DFT results

Task: estimate the DFT (PBE) result for salt of tartar (space group P6₃/mmc).
Answer: V/N 17.2 Å³/atom
Experiment gives K2CO3 (P21/c) a volume of 15.71 Å³/atom (diffraction).

Q: What does DFT (r2SCAN) give for Au2HgP2 (space group Cmcm)?
A: The V/N is 21.0 Å³/atom.

Q: What does r²SCAN+rVV10 give for monoclinic potassium hexabromotellurate(IV)?
A: The V/N is 33.0 Å³/atom.
In experiments on it, the volume is 33.61 Å³/atom (diffraction).

Q: What does r²SCAN+U give for Li2Fe2O5 (space group C2/m)?
A: The V/N is 9.6 Å³/atom.